[r2SCAN+U+rVV10] MnTl2Br2Cl2 (C2/m, No. 12): electron mass (at 2° from c) = 0.36 m_e, electron mass (along b) = 0.61 m_e, electron mass (at 2° from the normal to the bc plane) = 1.6 m_e
[r²SCAN] KGd(CO3)F2 (Fddd): density = 4.59 g/cm³
[r2SCAN+rVV10] NpSc2Rb2Te6 (C2/m, No. 12): mean electron effective mass = 3.80 electron masses
[r²SCAN] InTi2Zr (P4/mmm, No. 123): electrons per atom (filled shells, In 5p) = 2.7, band centre from the Fermi level (filled shells, In 5p) = -2.48 eV
[r²SCAN] Ba3P2O8 (R-3m, No. 166): mean Bader basin volume (Ba) = 22.6 Å³, mean Bader basin volume (P) = 2.8 Å³, mean Bader basin volume (O) = 14.8 Å³
[r²SCAN] AmEuSr2O6 (P21/c, No. 14): theoretical band gap = 0.37 eV
[r²SCAN] Ag4LaCa2Sr (R-3m, No. 166): plasma frequency = 4.06 eV, rms Fermi velocity = 5.01 ×10⁵ m/s, resistivity times mean free path = 16.0 ×10⁻¹⁶ Ω m², lowest plasma frequency = 3.94 eV, highest plasma frequency = 4.11 eV, resistivity times mean free path along best axis = 15.4 ×10⁻¹⁶ Ω m²
[r2SCAN+rVV10] PbPF7 (P-1, No. 2): nearest neighbours (P–F) = 1.60 Å, nearest neighbours (Pb–F) = 2.30 Å
[r²SCAN] Ba2BiCu4O8 (Cmmm): volume = 13.8 Å³ per atom
[r2SCAN+rVV10] C19H16N2O4 (P1, No. 1): volume = 9.0 Å³ per atom [observed: volume 9.48 Å³/atom (298 K, diffraction)]
[r2SCAN+U] V2OF5 (P1, No. 1): volume = 12.6 Å³ per atom
[r²SCAN] Pd4PtAgAu2 (P4/mmm): mean Bader basin volume (Pd) = 15.1 Å³, mean Bader basin volume (Pt) = 17.0 Å³, mean Bader basin volume (Ag) = 14.8 Å³, mean Bader basin volume (Au) = 17.2 Å³